Calculated properties

compound	symmetry	case	theory	remark	result	experiment
MnCu₂Pt₂	R3̄m, #166	at the lattice parameters of Pt₂Cu₂Al	DFT-r2SCAN	-	single-crystal elastic constant C13 122.9 GPa; single-crystal elastic constant C33 301.4 GPa; single-crystal elastic constant C44 58.55 GPa; largest atomic spin magnetic moment 3.816 μ_B; νH 0.332; speed of sound (longitudinal, polycrystalline) 4.520 km s⁻¹	-
Al₂PtNiCo₃Ti₃	Cm, #8	under uniaxial strain of -3.6% in the [010] direction	DFT-PBEsol	-	mean density of states in a window of roughly ±0.2 eV centred on EF 0.799 states/eV per atom; spin polarisation near the Fermi level 4.26 %; largest atomic spin magnetic moment 0.688 μ_B; energy difference ΔE with respect to the unstrained lattice 10.06 meV per atom; axial stress under uniaxial loading (tensile positive) -6.003 GPa	-
tungsten digermanide	Pnma, #62	-	PET-MAD-S 1.6 (machine-learned potential)	-	V/N 16 Å³/atom	-
In₃Te₄	C2/m, #12	-	DFT-HSE06	-	calculated bandgap 0.0 eV	-
TiSrH₄	R3̄m, #166	at 2 gigapascals	DFT-r2SCAN	without LO-TO splitting	highest-frequency Γ mode without LO–TO splitting 1546 1/cm	-
InAlPSb	Pmmm	on the lattice of InGaPSb	mBEEF	-	mean density of states in a window of roughly ±0.2 eV centred on EF 0.476 states/eV per atom	-
Ru₂PuSi₂	Fmmm, #69	under biaxial strain of +3.6% in the (001) plane	DFT-r2SCAN	not the ground state	V/N 18 Å³/atom	-
C₂H₈ZnN₂O₄Te₂	P2₁/c, #14	at 8 gigapascals	DFT-HSE06	-	calculated minimum direct band gap 2.875 eV	-
GaIr₃La₂Si₄	P4̄m2, #115	at 1.5 gigapascals	vdW-DF	-	mean density of states in a window of roughly ±0.2 eV centred on EF 0.638 states/eV per atom	-
Sn₂Te₂Se	Cmc2₁, #36	at the lattice parameters of Ge₂Te₂Se	DFT-PBEsol	-	mean density of states in a window of roughly ±0.2 eV centred on EF 0.369 states/eV per atom	-
Ba3FeSn2O9	P-3m1	-1.6% uniaxial strain along [11-20]	DFT-HSE06	-	calculated bandgap 0.0 eV	-
InPd₅Zr₄	P4/mmm, #123	under uniaxial strain of +2% in the [110] direction	MACE-MPA-0 (machine-learned potential)	-	energy difference ΔE with respect to the unstrained lattice 1.584 meV per atom; axial stress under uniaxial loading (tensile positive) 1.362 GPa	-
V₅Ge₃	P6₃/mcm, #193	-	DFT-PBEsol	-	net spin moment 0.1 μ_B/atom	-
CaSiOSe₂	P2₁2₁2₁, #19	-	DFT-PBEsol	without LO-TO splitting	highest-frequency Γ mode without LO–TO splitting 916 1/cm	-
Cu₂Pd₃W	P4/mmm, #123	-	DFT-r2SCAN	-	lattice parameter along the a axis 2.774 angstrom; c-axis length 10.80 angstrom; mass density 12.60 g/cm^3; average distance from each atom to its closest neighbor 2.638 angstrom; minimum distance from Pd to its nearest neighbors 2.595 angstrom; longest center-to-vertex distance in the Pd coordination polyhedron 2.774 angstrom	-
C₂N₄O₄S₃	C2/c, #15	at 1.5 gigapascals	MACE-MPA-0+D3(BJ) (machine-learned potential)	-	V/N 14 Å³/atom	C2N4O4S3 (C2/c) at ambient pressure: volume = 15.61 Å³/atom (293 K, diffraction)
scheelite lutetium orthoniobate	-	(001) in-plane biaxial strain of +2.4%, no out-of-plane cell relaxation	DFT-PBEsol	doubtful: two programs disagree under PBEsol	energy difference ΔE with respect to the unstrained lattice 15.30 meV per atom	-
LaOs2Zn2C	P4/mmm	-	DFT-PBEsol	-	V/N 16 Å³/atom	-
tin ditelluride	P6₃mc, #186	under uniaxial strain of +1.5% in the [0001] direction	r²SCAN+D3(BJ)	-	V/N 32 Å³/atom	-
OsCoBa₂O₆	I4/mmm, #139	-	PBEsol+SOC	not the ground state	net spin moment 0.4 μ_B/atom	-
Cu₂SrO₃	Pmmn, #59	under uniaxial strain of -3% in the [001] direction	DFT-r2SCAN	-	mean density of states in a window of roughly ±0.4 eV centred on EF 0.294 states/eV per atom	-
Pb₂BaCs₂Te₄	C2/m, #12	under +3.6% shear between [001] and [010]	revTPSS	-	calculated bandgap 1.0 eV	-
CBr₂Se₄	Pna2₁, #33	-	r²SCAN+D3(BJ)	-	V/N 27 Å³/atom	volume = 26.82 Å³/atom (diffraction)
NiIrSr	Imma, #74	[100] axis strained by +1.6%, remaining dimensions unchanged	DFT-HSE06	-	mean density of states in a window of roughly ±0.2 eV centred on EF 0.484 states/eV per atom; energy difference ΔE with respect to the unstrained lattice 3.134 meV per atom; axial stress under uniaxial loading (tensile positive) 3.445 GPa	-
Mo₃Nb₂	R3̄m, #166	-	DFT (LDA)	-	formation energy from the elements -0.1 eV/atom	-
BaGeV₂O₈	P3̄m1, #164	-	DFT-PBEsol	-	bulk modulus B 80 GPa	-
Fe2Co2Cu5Au3	Cm	-	PET-OMat-S (machine-learned potential)	-	lowest zone-centre optic mode frequency (negative when imaginary) 36.57 1/cm	-
Pd₇NiZr₄Mg₄	Cm, #8	-	SevenNet-0 (machine-learned potential)	-	Hill-averaged shear modulus GH 29.20 GPa; VRH Young's modulus 80.92 GPa; νH 0.386; speed of sound (longitudinal, polycrystalline) 4.647 km s⁻¹; aggregate shear-wave velocity VS 2.006 km s⁻¹; elastic-constant Debye temperature TD 257.0 K	-
CoFePt₂	Imm2, #44	-	DFT-PBEsol	-	mean density of states in a window of roughly ±0.2 eV centred on EF 1.008 states/eV per atom; ⟨vF⟩ 2.599 10⁵ m/s; spin polarisation near the Fermi level -63.62 %; largest atomic spin magnetic moment 2.903 μ_B; MAE per atom (> 0 for easy axis) -0.665 meV per atom; MCA energy density (+ easy axis, − easy plane) -8.051 MJ/m³	-
ilmenite nickel titanium oxide	-	[0001] axis strained by +2%, remaining dimensions unchanged	DFT-PBEsol	-	net spin moment 0.4 μ_B/atom	unstrained NiTiO3 (R-3): saturation moment per atom = 0.446 μB (in a saturating field, 1.5 K, pulsed-field magnetisation)
PtSnTiSe₆	P3m1, #156	-	r²SCAN+rVV10	doubtful: it includes the strain energy of another functional's geometry	formation energy from the elements -0.7 eV/atom	-
NiPt₄Fe₅	P4/mmm, #123	under uniaxial strain of -0.75% in the [001] direction	DFT-r2SCAN	-	mean density of states in a window of roughly ±0.2 eV centred on EF 0.667 states/eV per atom; spin polarisation near the Fermi level -59.66 %; largest atomic spin magnetic moment 3.267 μ_B; axial stress under uniaxial loading (tensile positive) -1.433 GPa	-